First-principles data

## magnesium telluride (F-43m)
r2SCAN meta-GGA results
mean atomic volume: 34 Å3/atom
measured: MgTe (P63mc): volume 32.42 Å³/atom (diffraction)

## InB2N3 (P3m1)
PET-OMAD-S (machine-learned potential) results
single-crystal elastic constant C44: 108.5 GPa
Poisson's ratio from the Hill-averaged bulk and shear moduli: 0.282
longitudinal acoustic velocity (polycrystalline average): 8.135 km/s
polycrystalline transverse sound velocity: 4.480 km/s
elastic Debye temperature θD: 722.8 K

## Zr2HfCN2 (P3m1)
DFT (PBEsol) results
single-crystal elastic constant C33: 456.3 GPa
single-crystal elastic constant C44: 196.0 GPa
ħω_p (directional average): 7.109 eV
Drude plasma frequency for light polarized in the basal plane: 7.214 eV
unscreened plasma frequency along c: 6.893 eV
directionally averaged resistivity–mean free path product: 8.878 10⁻¹⁶ Ω m²

## zinc-blende boron phosphide (F-43m)
HSE06 hybrid DFT results
calculated Eg: 2.1 eV
measured: band gap 2.0 eV (zinc blende)